* AgTlTe [P4/nmm]: vdW-DF3-opt2 theoretical band gap 0.36 eV
* In3AlP3Bi [Cm]: r²SCAN lowest optical phonon at the zone centre (negative if imaginary) 22.36 cm⁻¹
* HgCd4STe4 [R3m], (0001) biaxial strain, ε = +1.6%: HSE06 volume 33.9 Å³ per atom
* ScNiC2 [Amm2]: PBEsol formation energy -0.38 eV per atom
* zirconium monogermanide [P63/mmc]: rSCAN volume 20.2 Å³ per atom
* InAlO3 [R3m], +1.5% [11-20] uniaxial strain: PBEsol+D3(BJ) energy relative to the unstrained cell 1.428 meV/atom, uniaxial stress, positive in tension 2.759 GPa
* CaCoAlSi2 [I-4m2]: MACE-MPA-0 (machine-learned potential) formation energy -0.48 eV per atom
* W4Nb3 [R-3m]: HSE06 volume 16.5 Å³ per atom
* MoCo [P4/mmm], (001) biaxial strain, ε∥ = +2%, ε⊥ = 0: r²SCAN lowest optical phonon at the zone centre (negative if imaginary) 162.8 cm⁻¹
* PdSn4 [Ccce]: r2SCAN+D3(BJ)+SOC formation energy -0.17 eV per atom [observed: formation enthalpy -135 kJ/mol]
* Ag2In [Immm]: PBEsol+D3(BJ) density of states within about 0.2 eV of the Fermi level 0.276 states/eV per atom
* Pb2Sn3HgSe6 [Cm], using the Pb2Sn3HgS6 cell parameters: HSE06 theoretical band gap 0.18 eV
* CdHgSeTe [Pm], +0.8% uniaxial strain along [001]: HSE06 volume 32.3 Å³ per atom
* KCaI2Br [P1], (001) biaxial strain, ε = +3%: r²SCAN theoretical band gap 4.61 eV
* wurtzite cadmium selenide, +2% [1-100] uniaxial strain: r²SCAN mean transverse strain -0.721 %
* rhombohedral BiAlO3: r²SCAN lattice constant a 5.372 Å, lattice constant c 13.35 Å, density 8.476 g/cm³, mean distance to the nearest neighbour 1.956 Å, shortest distance from Al to its first shell of neighbours 1.873 Å, longest distance from Al to its first shell of neighbours 1.980 Å [observed: a = 5.375, c = 13.393 Å (trigonal), density 8.201 g/cm³ (perovskite, from unit-cell volume)]